Simulation summary

Formula; Symmetry; System; Method; Result; experiment
CdMgS2; R3m, #160; +1.5% biaxial strain in the (0001) plane, other dimensions held; GLLB-SC; calculated min. direct gap 3.495 eV; -
ZnCdMg2S4; P-4m2, #115; -; HSE06; "calculated min. direct gap 3.410 eV; harmonic average of the effective mass of holes over crystal directions 0.581 mₑ"; -
CaSnO3; Cmcm; -; GW (G0W0@PBEsol); calculated min. direct gap 4.244 eV; -
Ga2AlAsO7; Cm, #8; -; optB88-vdW; calculated min. direct gap 3.224 eV; -
Ga3B4P7; I-4m2, #119; at 3 GPa; r²SCAN+rVV10; calculated min. direct gap 0.538 eV; -
CaSbO2Cl; P21/m, #11; +2% biaxial strain in the (001) plane, other dimensions held; GW (G0W0@HSE06); calculated min. direct gap 5.882 eV; -
ZnCdSSe; P3m1, #156; -; HSE06; calculated min. direct gap 2.234 eV; Cd0.5Zn0.5S0.5Se0.5 (wurtzite, P63mc): band gap 2.43 eV (film, 300 K, optical transmission)
Ruddlesden–Popper TiLaLiO4; -; -; HSE06; calculated min. direct gap 4.149 eV; -